Computed values

Compound; Symmetry; Case; Theory; Computed smallest direct gap [eV]; measured
ordered TlCl0.5I0.5; Amm2; [100] axis strained uniaxially by -1.5%; DFT-HSE06; 2.373; -
Mg4 O7 Zn3; R-3m; [0001] axis strained uniaxially by +1.5%; DFT (LDA); 2.559; -
wurtzite gallium phosphide; -; -; GW (G0W0 from PBE); 2.050; GaP (P63mc): band gap 2.19 eV (nanostructure, film, 10 K, photoluminescence excitation)
As1 Ba2 Cl2 Cs1; P-6m2; -; revPBE; 1.268; -
Al1 Bi2 O6 Sc1; P4/mmm; under an applied pressure of 8 GPa; DFT-HSE06; 2.228; -
C4 Pb1 Si3; P3m1; +1.5% strain along the [11-20] axis, no transverse cell relaxation; GW (G0W0 from PBEsol); 1.767; -
Bi1 Li1 O6 Ti2; P4/mmm; -; DFT (LDA); 2.231; -
BiNbO4; P-4m2; -; HSE06@PBE; 2.259; BiNbO4 (P-1): optical gap 3.36 eV (at an unstated temperature, by diffuse reflectance, on a polycrystal)
TiSiO4 (titanium orthosilicate); I41md; -; DFT-PBEsol; 1.530; -
half-Heusler TiCoSb; F-43m; -2.4% uniaxial strain along [110]; GW (G0W0 from PBE); 2.047; -
alpha-lithium metaborate; -; [001] axis strained uniaxially by -0.75%; HSE06@PBE; 7.510; unstrained LiBO2 (P21/c): optical gap 7.56 eV (vacuum-UV transmission cutoff)
ordered Cd0.5Zn0.5Te; P3m1; -; GW (G0W0 from PBE); 1.569; -